Calculated properties

- C12H8AgN5O3 (C2), at 3 GPa: DD-r2SCANH calculated Eg 4.53 eV
- Sr3Zn2Sn2 (Immm, orthorhombic), ε_biax = +1.5% in the (001) plane: SevenNet-0 (machine-learned potential) strain energy 2.326 meV/atom, mean biaxial stress (tension positive) 0.794 GPa
- KNa2YCl6 (R3): GGA-PBEsol mean atomic volume 27.5 A^3/atom
- C2H8N6NiS2 (P21/c, monoclinic), at 4 gigapascals: rVV10 mean atomic volume 8.8 A^3/atom; vs experimental value: C2H8N6NiS2 (P21/c) at ambient pressure: volume 10.35 Å³/atom (293 K, diffraction)
- Si2GeC3 (Cm, monoclinic): r2SCAN meta-GGA mean atomic volume 10.9 A^3/atom
- ordered HfSi0.5Ge1.5 (C2, monoclinic): PET-OMAD-S (machine-learned potential) mean atomic volume 16.9 A^3/atom
- Mg4Ga2N (I41/amd, tetragonal): PET-MAD-S 1.6 (machine-learned potential) mean atomic volume 16.1 A^3/atom
- PdAg4Zn4 (I4/mmm): r2SCAN meta-GGA density of states N(E) averaged over approximately EF ± 0.2 eV 0.300 states/eV per atom, G_VRH 21.05 GPa, E_VRH 59.45 GPa, elastic stiffness c11 142.5 GPa, elastic stiffness c12 86.81 GPa, elastic stiffness c13 110.8 GPa
- TiZnPb2 (P4/mmm, tetragonal): r2SCAN meta-GGA density of states N(E) averaged over approximately EF ± 0.2 eV 0.592 states/eV per atom, G_VRH 17.69 GPa, E_VRH 48.93 GPa, elastic stiffness c11 100.7 GPa, elastic stiffness c12 47.26 GPa, elastic stiffness c13 53.09 GPa
- C16H11BrO (P21/c, monoclinic): HSE06+D3 calculated Eg 2.70 eV
- BiVSe4 (Pnna, orthorhombic): GGA-PBEsol mean atomic volume 23.4 A^3/atom
- LuNdO2 (R-3m, rhombohedral): SevenNet-0 (machine-learned potential) G_VRH 53.23 GPa, E_VRH 138.0 GPa, elastic stiffness c11 199.5 GPa, elastic stiffness c12 107.5 GPa, elastic stiffness c13 63.87 GPa, elastic stiffness c33 164.2 GPa